Simulation summary

Calculations on Sn3La5 (P63/mcm) with DFT (PBE) yield an electronic DOS in a window of about ±0.4 eV centered on the Fermi energy of 1.090 states/eV per atom.
Calculations on NbN (Fm-3m) with DFT (PBEsol) yield a volume of 10.5 Å³ per atom. Experimentally, NbN (Fm-3m) has a volume of 10.52 Å³/atom (diffraction).
With MACE-MPA-0 (machine-learned potential), we obtain for SrZrN2 (R-3m) a volume of 14.7 Å³ per atom.
Calculations on Zr2CSe MAX phase (P63/mmc) with r2SCAN meta-GGA yield an electronic DOS in a window of about ±0.2 eV centered on the Fermi energy of 0.194 states/eV per atom.
With mBJ, we obtain for carbon dioxide (CO2) (P6222) (remark: doubtful) a hole effective mass mh* harmonically averaged over directions of 2.371 mₑ.
Calculations on PtNiSi2 (Pmc21) (+0.8% biaxial strain in the (010) plane) with DFT (PBE) yield a strain energy of 1.392 meV/atom and a half-trace of the in-plane stress tensor (compression negative) of 1.998 GPa.
With Stillinger-Weber (force field), we obtain for hexagonal cadmium sulfide (+2.4% uniaxial strain along [0001], other dimensions held) a strain energy of 5.374 meV/atom and an applied uniaxial stress (σ > 0 for tension) of 2.850 GPa.
Calculations on antiperovskite Mn3AlN (Pm-3m) with DFT (PBEsol) yield a density ρ of 6.626 g cm⁻³, an average nearest-neighbour interatomic distance of 2.015 Å, a length of lattice vector a of 3.722 Å and an average distance from the Al site to its 12 nearest neighbors of 2.632 Å. In experiments on Mn3AlN (Pm-3m), a = 3.854 Å (polycrystal, 298 K, XRD).